{"compound": "Mn3W2Si", "space_group": "P63/mmc", "system": "without spin polarization", "method": "DFT (r2SCAN)", "mean density of states in a window of roughly ±0.4 eV centred on EF [states/eV per atom]": 1.471}
{"compound": "KRbCl2", "space_group": "P4/mmm", "system": "uniaxial strain ∥ [100]: +0.5%", "method": "DFT (r2SCAN)", "cell volume per atom [Å3/atom]": 34}
{"compound": "Nb4V2C3", "space_group": "P-3m1", "method": "PET-OMat-S (machine-learned potential)", "G_VRH [GPa]": 64.26, "Hill Young's modulus EH [GPa]": 174.8, "single-crystal elastic constant C11 [GPa]": 381.8, "single-crystal elastic constant C12 [GPa]": 126.5, "single-crystal elastic constant C13 [GPa]": 122.3, "single-crystal elastic constant C33 [GPa]": 368.7}
{"compound": "NaAuS2", "space_group": "I41/amd", "method": "DFT-PBEsol", "heat of formation [eV per atom]": -0.4}
{"compound": "Ba2ZnBi2", "space_group": "Ibam", "method": "PET-MAD-S 1.6 (machine-learned potential)", "heat of formation [eV per atom]": -1.0}
{"compound": "LiBF4", "space_group": "Cmcm", "method": "DFT-PBE", "me* [m0]": 0.72}
{"compound": "BaGeO3", "space_group": "P63mc", "method": "DFT-PBE", "heat of formation [eV per atom]": -2.2}
{"compound": "TiMoHfN3", "space_group": "Imm2", "system": "+3% biaxial (001) strain at constant perpendicular cell length", "method": "DFT-PBE", "mean nearest-neighbor separation [angstrom]": 2.192, "shortest center-to-vertex distance in the Mo coordination polyhedron [angstrom]": 2.186, "longest Mo–X distance (X = first-shell neighbor) [angstrom]": 2.365}
{"compound": "Ga3InN3Sb", "space_group": "P3m1", "system": "-0.5% isotropic strain within the (0001) plane", "method": "rev-vdW-DF2", "calculated E_gap [eV]": 0.0}
{"compound": "Cd6S5Se", "space_group": "P3m1", "system": "+1.6% biaxial (10-10) strain at constant perpendicular cell length", "method": "HSE06@PBE", "calculated E_gap [eV]": 1.6}
{"compound": "In3Au2Cu", "space_group": "P3m1", "method": "DFT (r2SCAN)", "remark": "doubtful", "mean density of states in a window of roughly ±0.2 eV centred on EF [states/eV per atom]": 0.341}
{"compound": "NbO2F", "space_group": "Amm2", "method": "PBE0", "calculated E_gap [eV]": 3.9, "experiment": "NbO2F (alloy, Pm-3m): band gap = 3.2 eV"}
{"compound": "Ni2PdCo3Fe2", "space_group": "Pmm2", "method": "DFT-PBE", "longest Co–X distance (X = first-shell neighbor) [angstrom]": 2.610}
{"compound": "CaF2-type NiSi2", "system": "at a pressure of 8 GPa", "method": "PET-MAD-S 1.6 (machine-learned potential)", "cell volume per atom [Å3/atom]": 12, "experiment": "NiSi2 (Fm-3m) at ambient pressure: volume = 13.17 Å³/atom (diffraction)"}
{"compound": "InI", "system": "sheet", "method": "HSE06@PBE", "calculated E_gap [eV]": 2.7}
{"compound": "Ga2S2Te", "space_group": "I41md", "method": "DFT-PBE", "cell volume per atom [Å3/atom]": 27}
{"compound": "AlMg", "space_group": "P4/mmm", "method": "EAM (force field)", "cell volume per atom [Å3/atom]": 19}
{"compound": "CuAu-I ordered GaInAs2", "space_group": "P-4m2", "method": "DFT-PBEsol", "softest optical mode frequency at q = 0 (negative if unstable) [cm⁻¹]": 57.74}
{"compound": "AlGaIn2N4", "space_group": "P3m1", "system": "P3m1 ordering, 40% unlike pairs", "method": "GFN1-xTB (tight binding)", "cell volume per atom [Å3/atom]": 15}
{"compound": "Ti2SrBaO6", "space_group": "P4/mmm", "system": "uniaxial ε_[001] = +1%, ε⊥ = 0", "method": "DFT-PBE", "mean nearest-neighbor separation [angstrom]": 2.154, "shortest center-to-vertex distance in the Ba coordination polyhedron [angstrom]": 2.820, "longest Ba–X distance (X = first-shell neighbor) [angstrom]": 2.883}
{"compound": "TaK2Cl6", "space_group": "Fm-3m", "system": "at a pressure of 2 GPa", "method": "DFT-PBEsol", "cell volume per atom [Å3/atom]": 24, "experiment": "TaK2Cl6 (Fm-3m) at ambient pressure: volume = 27.72 Å³/atom (293 K, diffraction)"}
{"compound": "GaInTe2", "space_group": "P-6m2", "method": "PBE+D3(BJ)", "remark": "doubtful: the gap is so narrow that the bands may be crossed or inverted", "calculated smallest direct gap [eV]": 0.297}
{"compound": "Mn5HfO6", "space_group": "P-6", "method": "PET-OMat-S (machine-learned potential)", "remark": "not the ground state", "cell volume per atom [Å3/atom]": 13}
{"compound": "GeCrTe3", "system": "nanosheet, +3.6% in-plane biaxial strain", "method": "TPSS", "E_vac − E_CBM [eV]": 4.6}
{"compound": "B3Ta3N8", "space_group": "Pm", "method": "PET-OMat-S+D3(BJ) (machine-learned potential)", "heat of formation [eV per atom]": -0.6}
{"compound": "TaNbC2", "space_group": "R-3m", "method": "LDA (VWN)", "mean density of states in a window of roughly ±0.2 eV centred on EF [states/eV per atom]": 0.337, "mean Fermi speed [10⁵ m/s]": 7.476}
{"compound": "SmSbTe", "space_group": "P4/nmm", "system": "applied [110]–[001] shear of +2.25%", "method": "DFT-PBEsol", "mean nearest-neighbor separation [angstrom]": 3.094, "shortest center-to-vertex distance in the Te coordination polyhedron [angstrom]": 3.131, "longest Te–X distance (X = first-shell neighbor) [angstrom]": 3.242}
{"compound": "ZnCl2", "space_group": "Pna21", "method": "PBE0@PBE", "calculated E_gap [eV]": 6.4}
{"compound": "YN", "space_group": "Fm-3m", "system": "cell parameters taken from ScN", "method": "DFT (LDA)", "remark": "doubtful", "mean density of states in a window of roughly ±0.2 eV centred on EF [states/eV per atom]": 0.053}
{"compound": "CdGa2O4", "space_group": "R3m", "method": "GFN1-xTB (tight binding)", "cell volume per atom [Å3/atom]": 13}
{"compound": "Na2Ag2Cl3Br", "space_group": "Pmm2", "system": "+0.8% isotropic strain within the (001) plane", "method": "DFT-PBE", "E(ε) − E(0) [meV atom⁻¹]": 0.281, "average in-plane stress (tensile positive) [GPa]": 0.340}
{"compound": "AlB6N7", "space_group": "Fmm2", "method": "DFT (LDA)", "calculated smallest direct gap [eV]": 3.543}